Simulation summary

DFT-PBE gives Cs2SnZnBr6 [I4/m] a density of 4.342 g/cm³, a mean distance to the nearest neighbour of 2.947 Å, a lattice constant a of 7.948 Å, a lattice constant c of 11.25 Å and a mean distance from the Sn site to its 6 nearest neighbours of 2.955 Å.
When TaO2 (P42/mnm) is measured, the density is 9950 kg/m³ and a = 4.709, c = 3.065 Å (tetragonal). DFT-PBE predicts that rutile tantalum dioxide has a density of 9.849 g/cm³, a mean distance to the nearest neighbour of 2.022 Å, a lattice constant a of 4.997 Å, a lattice constant c of 2.876 Å and a shortest distance from Ta to another atom of 2.022 Å.
DFT-PBEsol predicts that AgNiSb2 [P-3m1] has a density of states within about 0.2 eV of the Fermi level of 0.378 states/eV per atom and a mean Fermi velocity of 7.086 10⁵ m/s.
DFT-PBEsol gives GeSnO3 [Amm2] a hole mass (harmonic mean over directions) of 1.597 m_e.
PET-MAD-S 1.6 (machine-learned potential) predicts that rutile stannic oxide [P4_2/mnm] ((110) biaxial strain, ε = +2.4%) has an energy relative to the unstrained cell of 21.21 meV/atom and a mean in-plane stress, positive in tension of 11.23 GPa.
DFT-PBEsol predicts that Sc2PbSnO6 [R3] (shear strain of +4.5% between the [1-100] and [11-20] directions) has an energy relative to the unstrained cell of 5.164 meV/atom and a shear stress of 2.841 GPa.
Measurements on Zn0.6Mg0.4O (alloy, wurtzite, P63mc) find an optical gap of 4.35 eV (film, 298 K, approximate, excitonic absorption edge, barrier layers, optical transmittance). DFT-PBEsol gives Mg2Zn3O5 [Imm2] (-4.5% uniaxial strain along [100]) a calculated smallest direct gap of 1.425 eV.
DFT-PBE predicts that PbAl2HfO6 [P4/mmm] (at 6 GPa) has a lowest optical phonon at the zone centre (negative if imaginary) of -214.8 cm⁻¹.
DFT-r2SCAN predicts that L10 TiGa (under uniaxial strain of +2.4% in the [001] direction, other dimensions fixed) has a lowest optical phonon at the zone centre (negative if imaginary) of 189.9 cm⁻¹.
MACE-MPA-0 (machine-learned potential) predicts that Nb4AsP3 [C2] (ε_[010] = -2%, uniaxial) has an energy relative to the unstrained cell of 4.478 meV/atom and a uniaxial stress, positive in tension of -4.483 GPa.
As measured, BeO (P42/mnm) has a volume of 6.97 Å³/atom (diffraction). DFT-PBE gives β-beryllia a volume of 7.3 Å³/atom.
PET-OMAD-S (machine-learned potential) predicts that LaTiSi2 [Pmn21] (-0.5% biaxial strain in the (001) plane) has an energy relative to the unstrained cell of 0.621 meV/atom and a mean in-plane stress, positive in tension of -1.056 GPa.
DFT-PBEsol gives MnCoNi4Al4 [P4mm] a density of states within about 0.2 eV of the Fermi level of 0.495 states/eV per atom, a spin polarisation near the Fermi level of 4.74 % and a largest spin moment on one atom of 3.122 μB.
SevenNet-l3i5 (machine-learned potential) predicts that TaW2N3 [P-3m1] has a bulk modulus of 247 GPa.
r2SCAN+rVV10 predicts that TaNbO4 [P-42_1m] (remark: doubtful: it includes the strain energy of another functional's geometry) has a formation energy of -2.87 eV/atom.
MACE-MPA-0 (machine-learned potential) predicts that CaPbHf2O6 [P4/mmm] (remark: without LO-TO splitting) has a highest zone-center phonon frequency of 803 cm-1.
In experiments on unstrained Ti3Ir (A15, Pm-3n), a = 5.009 Å. DFT-PBE gives A15 Ti3Ir [Pm-3n] (ε_[111] = -0.8%, uniaxial) a lattice constant a of 5.019 Å, a density of 8.823 g/cm³, a mean distance to the nearest neighbour of 2.577 Å, a shortest distance from Ti to its first shell of neighbours of 2.510 Å, a longest distance from Ti to its first shell of neighbours of 3.095 Å and a mean transverse strain of 0.484 %.
PBE+U gives Sr4RhMnO8 [P4/mmm] a largest spin moment on one atom of 3.280 μB.
GFN1-xTB (tight binding) predicts that In2PAs [P-4m2] ((100) biaxial strain, ε = +1%) has a lowest optical phonon at the zone centre (negative if imaginary) of 36.89 cm⁻¹.
PET-MAD-S 1.6 (machine-learned potential) predicts that a 2D form of SnSSe (under an in-plane biaxial strain of +1.5%) has an energy relative to the unstrained cell of 5.059 meV/atom and a mean in-plane stress, positive in tension of 1.286 N/m.
PET-OMAD-S (machine-learned potential) gives Sn2Ge3Se3Te2 [R3m] a formation energy of -0.26 eV/atom.
r2SCAN+D3(BJ) predicts that zirconium ditelluride (ZrTe2) [Pa-3] has a shear modulus (Hill average) of 25.12 GPa, a Young's modulus (Hill average) of 67.15 GPa, an energy relative to the octahedral (1T) structure of 297.2 meV/atom, a Poisson's ratio (Hill average) of 0.337, a longitudinal speed of sound in a polycrystal of 4.000 km/s and a transverse speed of sound in a polycrystal of 1.985 km/s.
DFT-r2SCAN predicts that potassium trifluoroargentate(II) (KAgF3) [I4/mcm] has a density of states within about 0.2 eV of the Fermi level of 0.248 states/eV per atom.
Experimentally, unstrained GaSe (P63/mmc) has a volume of 24.13 Å³/atom (diffraction). vdW-DF-cx predicts that β-gallium(II) selenide ((0001) biaxial strain, ε = +0.8%) has a volume of 25.1 Å³/atom.